First-principles data

compound & symmetry & system & experiment & theory & net magnetic moment [μB per atom] \\
\hline
AlGdO3 & P3m1 & - & - & r2SCAN+rVV10 & 1.40 \\
CuAl2-type CrSb2 & - & spins alternating (110) planes & CrSb2 (I4/mcm): saturation moment per atom 0.4 μB (saturation moment) & PBEsol & 0.00 \\